First-principles data

| compound | space group | case | theory | remark | top optical phonon [cm⁻¹] | experiment |
|---|---|---|---|---|---|---|
| PdAl2 | #189 | - | MEAM (force field) | without LO-TO splitting | 344 | - |
| P3Cl | #36 | - | rVV10 | without LO-TO splitting | 450 | - |
| ZrRhBi | #216 | - | r2SCAN meta-GGA | without LO-TO splitting | 192 | - |
| BiAuTe2 | R-3m | - | r2SCAN meta-GGA | without LO-TO splitting | 201 | - |
| ordered Mg0.25Zn0.75S0.5Te0.5 | #5 | - | PET-OMat-S (machine-learned potential) | without LO-TO splitting | 333 | - |
| open-framework elemental silicon (Si24) | - | - | r2SCAN meta-GGA | without LO-TO splitting | 536 | Si (Fd-3m): highest zone-centre phonon 523 cm⁻¹ (298 K, Raman scattering) |
| SiO2 (silicon(IV) oxide) | #122 | +3% uniaxial strain along [110] | r2SCAN+D3(BJ) | without LO-TO splitting | 1132 | unstrained SiO2 (P42/mnm): highest zone-centre phonon 966.2 cm⁻¹ (Raman) |
| zinc blende Si0.5Ge0.5 | #216 | at 4.5 GPa | PET-OMAD-S (machine-learned potential) | without LO-TO splitting | 426 | Si0.5Ge0.5 (diamond-type random alloy, Fd-3m): highest zone-centre phonon 490 cm⁻¹ (film, 300 K, Raman scattering) |
| AlSiTe3 | #162 | - | r2SCAN+rVV10 | without LO-TO splitting | 508 | - |
| B11 TiAg | P4/nmm | +0.8% uniaxial strain along [110] | r2SCAN meta-GGA | without LO-TO splitting | 301 | - |
| Mg2SnZn2Te5 | Imm2 | - | MACE-MPA-0 (machine-learned potential) | without LO-TO splitting | 246 | - |
| MgBe3S2Te2 | #38 | - | PET-OMAD-S (machine-learned potential) | without LO-TO splitting | 543 | - |
| 4H-metallic silver | - | +2% biaxial strain in the (0001) plane, other dimensions held | DFT (PBEsol) | without LO-TO splitting | 167 | - |
| ZrSn2S4Se2 | #156 | -1.5% uniaxial strain along [11-20] | HSE06+D3(BJ) | without LO-TO splitting | 370 | - |
| PtGe2 (platinum digermanide) | #225 | on the lattice of PtSn2 | HSE06 hybrid DFT | without LO-TO splitting | 88 | - |
| CaSiSeO6 | #149 | - | DFT (PBEsol) | without LO-TO splitting | 763 | - |